Simulation summary

Calculations on monoclinic CsCr3S5 (C2/m, No. 12) with GGA-PBE yield a calculated density of 4.06 g/cm^3, an E_hull (compound itself excluded from the hull) of 42 meV per atom and a cohesive energy of 3.96 eV per atom.
With r2SCAN+U, we obtain for cubic K2HgCrF6 (Fm-3m, No. 225) a mean atomic volume of 16.9 Å^3/atom.
Calculations on K2CrCl6 (Fm-3m) with r2SCAN+U yield a formation energy from the elements of -1.60 eV per atom.
Calculations on monoclinic Cs2CaSnBr6 (P2_1/c, No. 14) with DD-r2SCANH with spin-orbit coupling yield a computed energy band gap of 4.97 eV.
Calculations on orthorhombic Na2(OH)2·3H2O (Cmm2, No. 35) with r2SCAN+rVV10 yield a mean atomic volume of 8.1 Å^3/atom.
With r2SCANh, we obtain for MgZnSe2 (I-42d) a computed energy band gap of 3.17 eV.
With r²SCAN, we obtain for hexagonal ThNiSi (P6_3/mmc, No. 194) a mean atomic volume of 19.4 Å^3/atom.
With r²SCAN, we obtain for tetragonal MoB (molybdenum monoboride) (I4_1/amd, No. 141) a formation energy from the elements of -0.53 eV per atom. In experiments on it, the formation enthalpy is -104 kJ/mol (at 298 K).
With r2SCAN+D4, we obtain for 1T-titanium diselenide a formation energy from the elements of -1.31 eV per atom.
Calculations on monoclinic Na2H2F3(HF2) (P2, No. 3) with HSE yield a formation energy from the elements of -2.14 eV per atom.
With r²SCAN, we obtain for hexagonal ScOsSi (P-62m, No. 189) a mean atomic volume of 15.3 Å^3/atom.
Calculations on K2NaBP2 (C2/m) with r2SCAN+rVV10 yield a calculated density of 1.81 g/cm^3, an E_hull (compound itself excluded from the hull) of -7 meV per atom and a cohesive energy of 3.26 eV per atom.
With r²SCAN, we obtain for orthorhombic CuAlSnS4 (Imma, No. 74) a formation energy from the elements of -0.77 eV per atom.
With r²SCAN, we obtain for hexagonal Zr5Ge3B (P6_3/mcm, No. 193) a mean atomic volume of 18.0 Å^3/atom.
Calculations on NaH2BS3O12 (P1) with r²SCAN yield a clamped-ion permittivity ε_∞ computed with the r2SCAN functional of 2.32.
With GGA-PBE, we obtain for cubic CuCr2O4 (copper chromite) (Fd-3m, No. 227) a magnetic moment of 0.71 μB per atom. In experiments on CuCr2O4 (spinel), the saturation moment per atom is 0.103 μB (4.2 K, at 10 kOe).
Calculations on perovskite rubidium copper trifluoride (I4/mcm, No. 140) with r²SCAN yield a transport spin polarization for the optimal current direction of 0.0 %, a maximum altermagnetic spin splitting of 0.00 eV, a mean altermagnetic spin-splitting energy ⟨ΔE⟩ of 0.000 eV and an energy gain of the most stable altermagnetic configuration over the lowest non-altermagnetic one of -19.0 meV per magnetic atom.
With r²SCAN, we obtain for monoclinic La2Lu2IrAu3 (Pm, No. 6) a magnetic moment of 0.00 μB per atom.
Calculations on orthorhombic WReAl2 (Pmma, No. 51) with r²SCAN yield a formation energy from the elements of -0.27 eV per atom.
Calculations on tetragonal SmRu2Si2 (I4/mmm, No. 139) with r²SCAN yield a mean atomic volume of 16.9 Å^3/atom.
Calculations on B4 magnesium sulfide with r²SCAN yield a computed energy band gap of 4.14 eV.
With HSE, we obtain for monoclinic SrCO3 (strontium carbonate) (P2_1/m, No. 11) a formation energy from the elements of -2.35 eV per atom. As measured, SrCO3 (Pnma) has a formation enthalpy of -1220.1 kJ/mol (298 K).
Calculations on monoclinic Rb2KAgF6 (P2_1/c, No. 14) with r²SCAN yield a formation energy from the elements of -2.34 eV per atom.
Calculations on hexagonal Y2Mn3Ru (P6_3/mmc, No. 194) with r²SCAN yield a calculated density of 6.53 g/cm^3, a cohesive energy of 4.23 eV per atom and a DOS at the Fermi level of 0.85 per eV per atom.
Calculations on tetragonal KNi2F6 (I-4m2, No. 119) with HSE yield a computed energy band gap of 2.06 eV.
Calculations on rhombohedral Fe3CrO6 (R-3, No. 148) with r2SCAN+U yield a magnetic moment of 0.20 μB per atom.
Calculations on Sr2HfZrO6 (C2/m) with r²SCAN yield a magnetic moment of 0.00 μB per atom.
With r2SCANh, we obtain for orthorhombic BaFeO4 (barium ferrate) (Pnma, No. 62) a magnetic moment of 0.00 μB per atom.
With HSE, we obtain for Cs2LuAlO4 (I-4) a computed energy band gap of 5.05 eV.
With r²SCAN, we obtain for orthorhombic La3Pd2Sn3 (Cmcm, No. 63) a formation energy from the elements of -0.96 eV per atom.
With GGA-PBEsol, we obtain for tetragonal ThIn (I4_1/amd, No. 141) a calculated density of 10.43 g/cm^3 and a DOS at the Fermi level of 1.20 per eV per atom.
Calculations on monoclinic Li3ScCl6 (C2/m, No. 12) with GGA-PBE yield a magnetic moment of 0.00 μB per atom.